First-principles data

HSE06+D3(BJ) predicts that C10Br8N2 (P21/c) has a cell volume per atom of 20.6 Å3/atom.
vdW-DF-cx gives LaCuO3 (Pm-3m) (remark: doubtful: it includes the strain energy of another functional's geometry) an E_f of -2.20 eV/atom.
WC gives B1 NY (-1% (111) biaxial strain) a strain energy of 3.587 meV atom⁻¹ and a mean biaxial stress (tension positive) of -3.973 GPa.
HSE06 hybrid DFT gives Mg5ZnS2Te4 (P3m1) a computed Eg^dir of 2.486 eV.
DFT-LDA gives B4V3 (Immm, No. 71) (pressure: 6 GPa) a density of states within about 0.2 eV of the Fermi energy of 0.407 states/eV per atom.
r2SCAN meta-GGA predicts that GaMn2O6V (R3, No. 146) (+1.6% (0001) biaxial strain) has a strain component in the direction normal to (0001) of -1.378 %.
r2SCAN+D3(BJ) predicts that Br4CN2S3 (Pna21, No. 33) (pressure: 2 GPa) has a frequency of the lowest Γ-point optical mode (negative values denote imaginary frequencies) of 36.63 cm⁻¹.
GFN1-xTB (tight binding) predicts that Al7As8Sb (Pmm2, No. 25) (remark: without LO-TO splitting) has a highest Γ-point phonon frequency of 375 cm⁻¹.
HSE06+D3 gives Bi2Se2Te (R3m) (+2% biaxial strain in the (0001) plane) a strain component in the direction normal to (0001) of -2.051 %.
DFT (PBEsol) predicts that As3LiO8 (C2/m, No. 12) has a cell volume per atom of 12.0 Å3/atom.
DFT-LDA predicts that Ag2PtI3Br (Amm2) has an E_f of -0.32 eV/atom.
BEEF-vdW predicts that Ni3PdPtZr (Cm, No. 8) (Cm ordering, 33% unlike pairs) (remark: doubtful: it includes the strain energy of another functional's geometry) has an E_f of -0.44 eV/atom.
DFT-LDA predicts that Ruddlesden-Popper Ba2ZrO4 (I4/mmm) has a cell volume per atom of 16.2 Å3/atom. Experiment gives it a volume of 17.16 Å³/atom (diffraction).
vdW-DF2 gives trigonal Se (+4.5% uniaxial deformation along [11-20], cell otherwise fixed) an electron effective mass of 0.23 mₑ.
r2SCAN meta-GGA gives Bi2O6U (P-3m1, No. 164) (+2% (0001) biaxial strain) a frequency of the lowest Γ-point optical mode (negative values denote imaginary frequencies) of 60.25 cm⁻¹, a one-third of the trace of the high-frequency dielectric tensor of 7.025, a static refractive index n(0) averaged over directions of 2.651 and a birefringence n∥ − n⊥ relative to the optic axis of -0.069.
r2SCAN meta-GGA gives GaIn3Sb4 (R-3m, No. 166) a cell volume per atom of 27.1 Å3/atom.
LAK predicts that C4HfOZr7 (R3m, No. 160) (remark: doubtful: it includes the strain energy of another functional's geometry) has an E_f of -1.13 eV/atom.
rVV10 gives B3Ga5N7Sb (P3m1, No. 156) an E_f of -0.29 eV/atom.
MS1 predicts that Hf3Zr2MnGaSb2 (Amm2) (spins ferromagnetic) has a density of states within about 0.4 eV of the Fermi energy of 0.566 states/eV per atom, a degree of spin polarisation around EF of 8.02 % and a largest on-site spin moment of 4.026 μ_B.
DFT-LDA predicts that Co7Sn (Fm-3m, No. 225) (uniaxially strained by +2.4% along [110]) has a strain energy of 4.284 meV atom⁻¹ and a tension-positive uniaxial stress of 5.149 GPa.
r2SCAN meta-GGA gives Ag2Al2NiRu3 (P4/mmm, No. 123) a total magnetic moment per atom of 0.56 μB per atom.
HSE06 hybrid DFT predicts that PbS2Zn (I-42d, No. 122) (remark: doubtful: it relaxed to a cell whose proportions differ from the given one's by over 8%) has a computed energy band gap of 1.94 eV.
r2SCAN+rVV10 gives Al3InSTe5 (Cm, No. 8) (keeping the InSb3STe5 lattice) an isotropic Poisson ratio (VRH) of 0.209.
RS-DDH predicts that C12H12N2Te2 (P-1, No. 2) (pressure: 3 GPa) has a computed energy band gap of 2.54 eV.